Computed values

r2SCAN+rVV10 gives SeO₂ (space group Pna2₁, orthorhombic) a density of 4.26 g/cm^3, an energy above the convex hull of competing phases of 31 meV per atom and a cohesive energy (E_coh) of 3.52 eV/atom. In experiments on SeO2 (downeyite, P42/mbc), the density is 4.161 g/cm³ (X-ray). r2SCAN+rVV10 gives RbTa3Te3 (space group P21/m) a magnetic moment per atom of 0.00 μ_B/atom. DFT-PBEsol predicts that KTcO3 (space group Pm-3m) has a magnetic moment per atom of 0.00 μ_B/atom. r2SCAN+rVV10 gives chalcopyrite FeCuSe₂ a magnetic moment per atom of 0.00 μ_B/atom. a Pourbaix diagram (r2SCAN, with tabulated energies of ions and oxides) predicts that MoMgO₄ (space group Cmcm, orthorhombic) (pH: 7) has an energy above the Pourbaix hull at pH = 7 and E = 1.23 V of 0.10 eV/atom, a fraction of atoms, not counting oxygen and hydrogen, that pass into solution or the gas phase at pH 7 and a potential of 1.23 V of 100 % and a volume of oxygen-bearing solid decomposition products relative to the original volume at 1.23 V and pH 7 of 0.0. DFT (r2SCAN) gives ThO(CN2) (space group Cmcm) a mean atomic volume of 13.1 Å³/atom. DFT (r2SCAN) gives high-temperature LaBO₃ (temperature: 300) a lattice thermal conductivity along the most conductive direction at 300 K (BTE, r2SCAN) of 3.15 W/(m K), a worst-direction phonon thermal conductivity kph at 300 K (Boltzmann transport, r2SCAN) of 1.75 W/(m K), a ratio of largest to smallest principal lattice thermal conductivity at 300 K from the phonon Boltzmann equation at the r²SCAN level of 1.80, an isotopically pure average lattice thermal conductivity at 300 K (r2SCAN, BTE) of 2.50 W/(m K), a mean relative spectral width of the phonon modes at 300 K from Boltzmann transport theory at the r²SCAN level of 5.9 % and a Wigner coherence term as a fraction of the total lattice thermal conductivity at 300 K (r2SCAN, Boltzmann transport) of 15 %. DFT (r2SCAN) gives GaZn₂CuS₄ (space group P4̄2m, tetragonal) a density of 4.27 g/cm^3 and an energy above the convex hull of competing phases of 8 meV per atom. r2SCAN+rVV10 gives Sn₃PtSiO₄ (space group R3m, rhombohedral) a mean atomic volume of 15.3 Å³/atom. DD-r2SCANH with spin-orbit coupling predicts that perovskite MgGeO₃ (space group Pnma, orthorhombic) has a calculated E_gap of 6.36 eV. Experimentally, MgGeO3 (Pbca) has an optical gap of 5.68 eV (polycrystal, 295 K, diffuse reflectance). G0W0@r2SCAN gives Na₂O₂ (space group P6̄2m, hexagonal) a lowest direct Eg^QP (G0W0 from r2SCAN) of 6.36 eV and an energy difference between the lowest direct and fundamental quasiparticle gaps (G₀W₀, r²SCAN starting point) of 0.46 eV. PBEsol with the coupling to phonons gives BaRu2P2 (space group I4/mmm) a Sommerfeld coefficient of 4.47 mJ/(mol K²).